Cd3ZnS4 (P-43m), on the lattice of Cd3ZnSe4 | PBEsol | Hill-averaged Poisson ratio: 0.230 | longitudinal acoustic velocity (polycrystalline average): 3.889 km s⁻¹ | isotropic aggregate VS: 2.304 km s⁻¹ | elastic Debye temperature θD: 254.3 K
Mo7RuN8 (P-3m1, no. 164), under biaxial strain of -0.5% in the (0001) plane | PBEsol | D(E) averaged from about 0.4 eV below to about 0.4 eV above EF: 0.475 states/eV per atom | E(ε) − E(0): 1.263 meV atom⁻¹ | direction-averaged in-plane stress σip (positive for tension): -3.721 GPa
VSnPtSe6 (P3m1, no. 156), under biaxial strain of +1% in the (0001) plane | rev-vdW-DF2 | perpendicular strain ε⊥ along the (0001) normal: -1.300 %
KMgBi (P4/nmm, no. 129), +0.75% shear, axes [100] and [001] | PBE | E(ε) − E(0): 0.054 meV atom⁻¹ | shear stress: 0.074 GPa
Ir2GaSb (P-6m2, no. 187) | PBEsol | D(E) averaged from about 0.2 eV below to about 0.2 eV above EF: 0.401 states/eV per atom | Fermi-surface average of vF: 7.256 10⁵ m/s
Ta3VO10 (Pm, no. 6) | TPSS (remark: doubtful) | hole effective mass mh* harmonically averaged over directions: 2.432 mₑ
AgCu2Al (R3m, no. 160) | rSCAN | theoretical band gap Eg: 0.00 eV
Ag3SnP7 (P2_1/m, no. 11) | PET-MAD-S 1.6 (machine-learned potential) | cell volume per atom: 20.2 Å3/atom; vs experiment: volume = 19.82 Å³/atom (diffraction)
Zr3Si5C8 (P-4, no. 81), +1.5% biaxial (100) strain at constant perpendicular cell length | PBE | hole effective mass mh* harmonically averaged over directions: 0.765 mₑ
Sn2S3Se, sheet, +6% uniaxial strain along a shortest lattice vector | LDA | E(ε) − E(0): 25.42 meV atom⁻¹ | in-plane uniaxial stress (+ tensile, − compressive): 3.303 N/m
TiHf3Se4Te4 (P3m1), on the lattice of TiPt3Se4Te4 | PBE+D3(BJ) | D(E) averaged from about 0.4 eV below to about 0.4 eV above EF: 0.322 states/eV per atom
In3Al2P3As2 (Cm, no. 8), under biaxial strain of +0.75% in the (001) plane | PBEsol | cell length a: 13.69 Å | cell length b: 4.118 Å | c-axis length: 10.03 Å | ρ: 4.358 g cm⁻³ | average distance from each atom to its closest neighbor: 2.449 Å | shortest Al–X distance (X in the first shell): 2.372 Å
In8P7As (Cm), -2% biaxial strain in the (010) plane | GFN1-xTB (tight binding) | cell volume per atom: 26.2 Å3/atom
CdZn2S2Se (I-4m2, no. 119), -1% [100] uniaxial strain | PBEsol | cell volume per atom: 22.0 Å3/atom
FeGe2Te2Se (P1) | PET-OMat-S (machine-learned potential) (remark: not the ground state; without LO-TO splitting) | maximum zone-center phonon frequency (no LO-TO splitting): 185 1/cm
Y2GeSiO7 (Cm, no. 8), uniaxially strained by -1.5% along [001], zero transverse strain | HSE06@PBE | theoretical minimum vertical band gap: 6.211 eV
In3Al2P5 (Imm2, no. 44) | PBEsol | cell length a: 4.034 Å | cell length b: 20.16 Å | c-axis length: 5.702 Å | ρ: 3.963 g cm⁻³ | average distance from each atom to its closest neighbor: 2.418 Å
GePb7 (P-43m) | PBE (remark: without LO-TO splitting) | maximum zone-center phonon frequency (no LO-TO splitting): 151 1/cm
CoMnCS (Pmn2_1, no. 31) | MACE-MPA-0 (machine-learned potential) (remark: doubtful: it relaxed to a cell whose proportions differ from the given one's by over 8%; without LO-TO splitting) | maximum zone-center phonon frequency (no LO-TO splitting): 452 1/cm
In2NP (P-6m2, no. 187) | rVV10 | ρ: 5.083 g cm⁻³ | average distance from each atom to its closest neighbor: 2.351 Å | cell length a: 4.072 Å | c-axis length: 6.249 Å | average In-site bond length (3 nearest neighbors): 2.351 Å
aluminum nitride (AlN) (P6_3/mmc, no. 194) | rev-vdW-DF2 | CBM effective mass: 0.30 mₑ
BaSrCa2Ti4O12 (I4/mmm, no. 139), +3% biaxial (001) strain at constant perpendicular cell length | PBE | direction-averaged in-plane stress σip (positive for tension): 10.27 GPa
PbGe (F-43m, no. 216) | RPBE | cell volume per atom: 34.8 Å3/atom
indium sulfide (In2S3) (R-3m, no. 166) | HSE06@PBE | theoretical band gap Eg: 1.24 eV; vs experiment: In2S3 (I41/amd): band gap = 2.1 eV
Ga2AlPAs2 (P3m1, no. 156) | LDA | isotropic aggregate VS: 3.257 km s⁻¹ | elastic Debye temperature θD: 387.6 K
SnGe (F222), -2.4% biaxial strain in the (100) plane | PET-MAD-S 1.6 (machine-learned potential) | cell volume per atom: 22.7 Å3/atom
Cs4Au6S5 (P31m, no. 157), -1.5% [11-20] uniaxial strain | HSE06@PBE | theoretical minimum vertical band gap: 3.154 eV
MoCSi (I4mm, no. 107), under biaxial strain of +1% in the (001) plane | r2SCAN | cell length a: 2.985 Å | c-axis length: 8.593 Å | ρ: 5.901 g cm⁻³ | average distance from each atom to its closest neighbor: 2.099 Å | shortest Mo–X distance (X in the first shell): 2.148 Å | longest Mo–X distance (X = first-shell neighbor): 2.148 Å
HfVW (Imma, no. 74) | LDA | theoretical band gap Eg: 0.00 eV
Li4Mn4PAs3 (Amm2) | PBEsol | cell volume per atom: 14.0 Å3/atom
KMo3S3 (P6_3/m, no. 176) | CHGNet 0.3.0 (machine-learned potential) | cell volume per atom: 22.0 Å3/atom
ScInN2 (Amm2) | rev-vdW-DF2 | formation energy per atom: -0.96 eV atom⁻¹